{"compound": "trihafnium tetranitride", "space_group": "Pnma, #62", "experiment": "Hf3N4 (I-43d): volume 10.75 Å³/atom (diffraction)", "method": "DFT (r2SCAN)", "volume [Å³/atom]": 12.1}
{"compound": "RuVO4", "space_group": "I41md", "method": "r2SCAN+U", "shear modulus [GPa]": 111, "Young's modulus [GPa]": 292}
{"compound": "HfFeP", "space_group": "Pnma, #62", "method": "DFT (r2SCAN)", "largest atomic moment [μB]": 2.13, "magnetisation [T]": 0.00, "size of the spin polarisation at Fermi level [%]": 0.00, "lead of parallel spins over the best other order [meV per magnetic atom]": -49}
{"compound": "(H3O)Fe(AsF6)2F", "space_group": "Pnma, #62", "method": "r2SCAN+U+rVV10", "volume [Å³/atom]": 11.4}
{"compound": "α-dimagnesium silicate", "experiment": "formation enthalpy -520.4 kcal/mol (forsterite, 298 K)", "method": "DFT (r2SCAN)", "formation energy [eV/atom]": -3.08}
{"compound": "TlMg2OsO6", "space_group": "P-1, #2", "method": "hybrid DFT (HSE06)", "largest atomic moment [μB]": 1.44, "lead of parallel spins over the best other order [meV per magnetic atom]": -18}
{"compound": "RhVS3", "space_group": "R3c, #161", "method": "r2SCAN+rVV10", "volume [Å³/atom]": 16.7}
{"compound": "Pd5Hg8Te2", "space_group": "P-4m2, #115", "method": "r2SCAN+rVV10", "bulk modulus [GPa]": 88}
{"compound": "LiLaSe2", "space_group": "R-3m, #166", "method": "HSEsol", "net magnetic moment [μB/atom]": 0.00}
{"compound": "SmFe10Si2", "space_group": "Immm, #71", "method": "DFT (r2SCAN)", "density [g/cm³]": 7.46, "energy above competing phases [meV/atom]": 50, "states at Fermi level [per eV per atom]": 0.60}
{"compound": "CuZnV2O6", "space_group": "C2/m, #12", "method": "r2SCAN+U", "density [g/cm³]": 5.24, "energy above competing phases [meV/atom]": 237, "states at Fermi level [per eV per atom]": 0.30}
{"compound": "Ti3VRu4Os4Ge4", "space_group": "P-43m, #215", "method": "DFT-PBEsol", "shear modulus [GPa]": 127, "Young's modulus [GPa]": 329}
{"compound": "titanium disulphide", "space_group": "Pnma, #62", "method": "DFT (r2SCAN)", "net magnetic moment [μB/atom]": 0.00}
{"compound": "Ca2Y2MnFeZr2O12", "space_group": "Cc, #9", "method": "DFT (r2SCAN)", "largest atomic moment [μB]": 3.80, "magnetisation [T]": 0.00, "lead of parallel spins over the best other order [meV per magnetic atom]": -89}
{"compound": "CaMnBeP2", "space_group": "P-3m1", "method": "DFT (r2SCAN)", "bulk modulus [GPa]": 72}
{"compound": "Rb2TlBi2F10", "space_group": "Pmmm, #47", "method": "DFT (r2SCAN)", "density [g/cm³]": 6.32, "cohesive energy [eV/atom]": 3.72}
{"compound": "Ba4Mn2TaSbO11F", "space_group": "I4_1md, #109", "method": "DFT (r2SCAN)", "volume [Å³/atom]": 13.8}
{"compound": "Cu2VO5", "space_group": "Cmcm", "method": "DFT (r2SCAN)", "volume [Å³/atom]": 11.8}
{"compound": "CSb7", "space_group": "P321", "method": "r2SCAN+rVV10", "density [g/cm³]": 6.33, "energy above competing phases [meV/atom]": 10, "cohesive energy [eV/atom]": 3.40, "states at Fermi level [per eV per atom]": 0.06}
{"compound": "ZrNb3Mn6Si2", "space_group": "P3m1", "system": "(0001) surface", "method": "DFT (r2SCAN)", "surface energy [J/m2]": 2.12}
{"compound": "cubic Laves phase lanthanum dialuminide", "experiment": "bulk modulus 69 GPa", "method": "DFT (r2SCAN)", "bulk modulus [GPa]": 70}
{"compound": "Sr3Lu(BO3)3", "space_group": "R-3, #148", "method": "hybrid DFT (HSE06)", "volume [Å³/atom]": 12.9}
{"compound": "MnAl3Ge", "space_group": "Pmm2, #25", "method": "DFT (r2SCAN)", "density [g/cm³]": 4.18, "energy above competing phases [meV/atom]": 95, "cohesive energy [eV/atom]": 3.66, "states at Fermi level [per eV per atom]": 0.36}
{"compound": "NaAg2Cu2Fe5Se10", "space_group": "P222, #16", "method": "DFT (r2SCAN)", "formation energy [eV/atom]": -0.43}